{"compound": "Bi1 Sb1 Te3", "space_group": "R3m, rhombohedral", "system": "(11-20) surface", "method": "r²SCAN+rVV10", "surface energy [J/m²]": 0.47}
{"compound": "theta-Al2O3", "space_group": "C2/m, monoclinic", "method": "diffusion Monte Carlo on cohesion (with LDA's fixed nodes)", "cohesive energy by diffusion Monte Carlo [eV per atom]": 6.40, "observed": "Al2O3 (phase not stated): cohesive energy = 3076 kJ/mol (298 K, standard enthalpy of atomisation)"}
{"compound": "Ruddlesden–Popper Sr3V2O7", "method": "spin-polarised G0W0@HSE06", "margin from the conduction edge up to the lowest empty d level by G0W0 from HSE06 [eV]": 0.00}
{"compound": "Fe5 Ga2 Si1", "space_group": "I4/mmm, tetragonal", "system": "(101) surface", "method": "r²SCAN", "work function [eV]": 4.40}
{"compound": "Ca4 Hf4 O11", "space_group": "Pm, monoclinic", "method": "the RPA on the volume (on r²SCAN's orbitals)", "volume by the RPA [Å³ per atom]": 13.31}
{"compound": "Bi2 O6 Sr1", "space_group": "P-31m, trigonal", "method": "r²SCAN+rVV10", "bulk modulus [GPa]": 86}
{"compound": "RbKS", "space_group": "Pnma", "system": "(102) surface", "method": "r²SCAN", "surface energy [J/m²]": 0.33}
{"compound": "3R-AgScO2", "method": "AFQMC on cohesion (against r²SCAN+rVV10)", "correction by AFQMC to the cohesive energy [eV per atom]": -0.22}
{"compound": "K2 Te2 Zn1", "space_group": "Ibam, orthorhombic", "method": "G0W0 with the Bethe-Salpeter equation (from r²SCAN)", "energy of the lowest direct exciton by G0W0 and the Bethe-Salpeter equation [eV]": 3.12, "computed binding energy of the exciton that the optical gap counts [eV]": 0.62}
{"compound": "V2F7", "space_group": "C2/c", "method": "r²SCAN+U", "largest altermagnetic splitting [eV]": 0.12, "mean altermagnetic splitting [eV]": 0.028, "lead of the best altermagnetic order over the best other [meV per magnetic atom]": 0.8}
{"compound": "chalcopyrite MgSiAs2", "space_group": "I-42d", "system": "light: 450, lifetime: 1, gap: HSE06, bands: semilocal", "method": "HSE06, with r²SCAN's spin-orbit correction", "computed band gap in the cell [eV]": 1.77, "observed": "band gap = 1.83 eV"}
{"compound": "TiNiSb", "space_group": "F-43m", "method": "the RPA on the bulk modulus (on r²SCAN's orbitals)", "bulk modulus by the RPA [GPa]": 127}
{"compound": "Al1 Os5 Si4", "space_group": "P4/mmm, tetragonal", "method": "r²SCAN", "shear modulus [GPa]": 120, "Young's modulus [GPa]": 317}
{"compound": "NaAlSiO4", "space_group": "Pca21", "method": "r²SCAN+rVV10", "bulk modulus [GPa]": 62, "observed": "NaAlSiO4 (calcium ferrite type, Pnma): bulk modulus = 185 GPa (third-order Birch-Murnaghan fit, K0 and K0' both refined, X-ray diffraction)"}
{"compound": "B2 Ga1 Ta5", "space_group": "I4/mcm, tetragonal", "system": "(001) surface", "method": "r²SCAN", "surface energy [J/m²]": 2.67}
{"compound": "Mn3FeGe2", "space_group": "Ibam", "method": "PBEsol+DMFT at 600 K with a fixed double counting, paramagnetic", "paramagnet's gap by DMFT [eV]": 0.0, "largest instantaneous local moment along one axis by DMFT [μB]": 3.54, "paramagnet's largest lasting local moment along one axis by DMFT [μB]": 3.34}